Simulation summary

Q: What does r2SCAN give for Cs2AgVS4 (space group Fddd)?
A: The average volume per atom is 31.6 A^3/atom.
Experiment gives Cs2AgVS4 (Fddd) a volume of 30.87 Å³/atom (diffraction).

Task: estimate the HSE06+D3 result for A15 V3Ir (space group Pm-3n, No. 223).
Answer: average volume per atom 12.7 A^3/atom
In the lab, V3Ir (Pm-3n) shows a volume of 13.70 Å³/atom (diffraction).

Task: estimate the revPBE result for Ca2N (space group R-3m, No. 166).
Answer: average volume per atom 24.8 A^3/atom
As measured, it has a volume of 24.02 Å³/atom (298 K, diffraction).

Q: What does LAK give for hexagonal CrH?
A: The average volume per atom is 8.4 A^3/atom.

Task: estimate the PET-OMATPES (a learned potential that was trained on r2SCAN), at its own relaxed structure and not DFT's result for cubic Laves phase ScIr2.
Answer: average volume per atom 16.7 A^3/atom
In experiments on it, the volume is 16.53 Å³/atom (diffraction).

Q: What does vdW-DF3-opt2 give for zircon-type YPO4?
A: The average volume per atom is 12.0 A^3/atom.
Experiment gives it a volume of 11.90 Å³/atom (diffraction).

Task: estimate the SCAN result for C15 ScAl2.
Answer: average volume per atom 17.9 A^3/atom

Task: estimate the r2SCAN+D4 result for Bi12SiO20 (space group I23).
Answer: average volume per atom 15.6 A^3/atom
Measurements on it find a volume of 15.63 Å³/atom (diffraction).

Q: What does PBE+D3 give for Tl6SI4 (space group P4/mnc, No. 128)?
A: The average volume per atom is 36.9 A^3/atom.
Experimentally, it has a volume of 36.69 Å³/atom (293 K, diffraction).

Task: estimate the PET-MAD (a learned potential that was trained on r2SCAN), at its own relaxed structure and not DFT's result for Rh2Si (space group Pnma).
Answer: average volume per atom 13.2 A^3/atom

Q: What does vdW-DF2 give for Eu (space group Im-3m, No. 229)?
A: The average volume per atom is 43.4 A^3/atom.

Task: estimate the r2SCAN0 result for alpha-Al2O3 (space group R-3c, No. 167).
Answer: average volume per atom 8.3 A^3/atom
In the lab, it shows a volume of 8.50 Å³/atom (diffraction).

Task: estimate the revPBE result for C15 TaCo2 (space group Fd-3m, No. 227).
Answer: average volume per atom 12.9 A^3/atom
Measurements on it find a volume of 12.59 Å³/atom (diffraction).

Task: estimate the PBE+D3 result for Co2MnGe (space group Fm-3m, No. 225).
Answer: average volume per atom 11.4 A^3/atom

Q: What does LAK give for Li2EuGeS4 (space group I-42m, No. 121)?
A: The average volume per atom is 21.2 A^3/atom.

Task: estimate the r2SCAN result for ottemannite Sn2S3.
Answer: average volume per atom 24.9 A^3/atom
Measurements on it find a volume of 23.34 Å³/atom (diffraction).